Formula, Symmetry, System, Functional, Bulk modulus K [GPa], expt.
GaBP2, R3m, +3% uniaxial strain along [11-20], DFT (PBEsol), 104, -
ZrTiSi, R3m, -, DFT (PBEsol), 106, -
B1 strontium selenide, -, -, DFT (PBEsol), 45, "bulk modulus 45 GPa (powder, high-pressure X-ray diffraction)"
PbFI, "P4/nmm, tetragonal", -, PET-OMAD-S (machine-learned potential), 14, -
CaF2-type platinum dialuminide, -, -, PET-OMAD-S (machine-learned potential), 133, -
hexagonal hafnium diboride, -, -, DFT (PBEsol), 264, "bulk modulus 282 GPa (powder, radial X-ray diffraction under pressure)"
delafossite CuInO2, R-3m, -, DFT (PBEsol), 134, -
HfZr2CN2, P3m1, -, DFT (PBEsol), 262, -
rhombohedral Al4C3, R-3m, -0.5% biaxial strain in the (0001) plane, DFT (PBEsol), 171, unstrained Al4C3 (R-3m): bulk modulus 233 GPa
In₃STe₂, "P3̄m1, trigonal", -, DFT (PBEsol), 51, -
alpha-magnesium hydride, "P4₂/mnm, tetragonal", -, DFT (PBEsol), 52, "bulk modulus 43 GPa (give or take 2, at room temperature)"
rock salt titanium monocarbide, -, -, DFT (PBEsol), 268, bulk modulus 240 GPa
BAl2AsSb2, I-4m2, -, DFT (PBEsol), 72, -
galena (lead(II) sulfide), "Fm3̄m, cubic", 3 GPa, PET-OMAD-S (machine-learned potential), 66, "PbS (rocksalt (B1), Fm-3m) at ambient pressure: bulk modulus 62.8 GPa"
wurtzite InSb, P63mc, started as wurtzite, DFT (PBEsol), 43, "InSb (zincblende, F-43m): bulk modulus 45.6 GPa (ultrasonic)"
zircon-type lutetium orthovanadate, -, 3 GPa, DFT (PBEsol), 162, "LuVO4 (I41/amd): bulk modulus 147 GPa (powder, high-pressure X-ray diffraction in methanol-ethanol)"
InBP₂, "R3̄m, rhombohedral", -, DFT (PBEsol), 82, -
zinc-blende GaSb, F-43m, +2% biaxial strain in the (001) plane, DFT (PBEsol), 47, "unstrained GaSb (F-43m): bulk modulus 57.4 GPa (single crystal, 302 K, from single-crystal elastic constants)"
elpasolite K₂NaScF₆, -, -, DFT (PBEsol), 44, -
CsRb₃Br₄, "Pm3̄m, cubic", -, PET-OMAD-S (machine-learned potential), 14, -
ZrScN₂, "P4/mmm, tetragonal", -, DFT (PBEsol), 245, -
HfZrNb₂N₄, "P6̄m2, hexagonal", -, PET-MAD-S 1.6 (machine-learned potential), 239, -
L12 Pt₃Zn, "Pm3̄m, cubic", -, PET-OMAD-S (machine-learned potential), 214, -
CaCuSe₂, "P4/mmm, tetragonal", -, DFT (PBEsol), 57, -